Computed values

With r²SCAN, we obtain for BaSr4ZnBeTiN6 [P4/nmm] a bulk modulus of 84 GPa.

With r2SCANh, we obtain for Ra3Ge4Se [I4/mcm] a cell volume per atom of 33.9 A^3/atom.

With r2SCAN+rVV10, we obtain for HgZn36Mn2PtTe40 [Pm] a calculated band gap Eg of 0.00 eV.

With r2SCAN+rVV10, we obtain for MgVS2 [R-3m] a cell volume per atom of 16.7 A^3/atom.

Calculations on CaPbV2O8 [Pnnm] with r2SCAN+U yield a bulk modulus of 64 GPa.

With r²SCAN, we obtain for Pd3PtGa4 [R3] (slab: large) a r2SCAN adsorption energy of H relative to that of S of 0.86 eV.

With r2SCAN+rVV10, we obtain for Mg2IrGa [F-43m] a bulk modulus of 121 GPa.

Calculations on Ba3Ti3O6(BO3)2 [P-62m] with r2SCANh yield a cell volume per atom of 12.7 A^3/atom. When Ba3Ti3O6(BO3)2 (P-62m) is measured, the volume is 13.03 Å³/atom (diffraction).

With r2SCAN+rVV10, we obtain for the (10-10) surface of In8Te [P-3m1] a workfunction of 4.02 eV.

Calculations on Ni5Ir2Al5GeSi2 [R3m] with r²SCAN yield a modulus of rigidity of 53 GPa and a modulus of elasticity of 144 GPa.

Calculations on Hf4Pb2C3 [P-6m2] with r²SCAN yield a total magnetic moment per atom of 0.00 μB/atom.

Calculations on the (100) surface of In8AlAs9 [I-4m2] with r2SCAN+rVV10 yield an E_vac − E_VBM of 5.18 eV.

With r²SCAN, we obtain for PbMg11Te12 [P3m1] a total magnetic moment per atom of 0.00 μB/atom.

With r2SCAN+rVV10, we obtain for Mg2InAsTe2 [P63mc] a calculated band gap Eg of 1.68 eV.

Calculations on the (101) surface of Y2Cu2O5 [Pna21] with r²SCAN (remark: may be polar) yield an E_surf of 1.19 J/m2.

Calculations on Ca3SbO [Pm-3m] with r2SCAN+rVV10 yield a bulk modulus of 64 GPa.

With r²SCAN, we obtain for Cs2HfO3 [Cmcm] a density of 6.33 g cm⁻³, a decomposition energy (negative if stable) of -71 meV atom⁻¹ and a cohesive energy Ec of 5.40 eV/atom.

With r²SCAN, we obtain for the (211) surface of L12 Pt3Pb [Pm-3m] a workfunction of 4.61 eV.

Calculations on TlMgF3 [P63/mmc] with HSE06 yield a calculated band gap Eg of 5.82 eV.

With r²SCAN, we obtain for Zr2SiAsSe2 [P21/m] a formation enthalpy of -1.21 eV/atom.

Calculations on the (10-11) surface of AlB2-type niobium diboride with r²SCAN yield a workfunction of 4.36 eV. When NbB2 (P6/mmm) is measured, the work function is 3.65 eV (probably effective work function, thermionic emission).

Calculations on La2CeNiO6 [P4/mmm] with r2SCAN+U yield a cell volume per atom of 14.2 A^3/atom.

With r²SCAN, we obtain for TiSi17N24 [Pm] a bulk modulus of 246 GPa.

With r2SCAN+U, we obtain for Y2Cu3O6 [C2/m] a cell volume per atom of 11.8 A^3/atom.

Calculations on CoMn3MoN5 [P63mc] with r²SCAN yield a bulk modulus of 248 GPa.

With r²SCAN, we obtain for the (0001) surface of RhTi4Se8 [P-3m1] a r2SCAN energy change on adsorption of H2 without dissociation of -0.33 eV.

Calculations on the (11-23) surface of Zr2IrAl3 [R-3m] with r²SCAN yield a workfunction of 4.04 eV.

Calculations on Mg8WO4(SO4)7 [Cm] with r2SCAN0 yield a cell volume per atom of 11.3 A^3/atom.

With r²SCAN, we obtain for Sc9Hf11C4N16 [C2/m] a cell volume per atom of 11.7 A^3/atom.

With r2SCAN+rVV10, we obtain for radium nitrate [P21/m] a total magnetic moment per atom of 0.00 μB/atom.

With r²SCAN, we obtain for NaNi2SbAs2 [P63/mmc] a cell volume per atom of 18.5 A^3/atom.

With r2SCAN+rVV10, we obtain for the (001) surface of Hf6Al3Ge7Te2 [I-4m2] a workfunction of 4.87 eV.